RbV3O6(SeO3)2 (P63): calculated and measured properties

Volume. Calculations give 13.99 Å³/atom with DFT-r2SCAN. In the lab it is 14.05 Å³/atom (293 K, diffraction).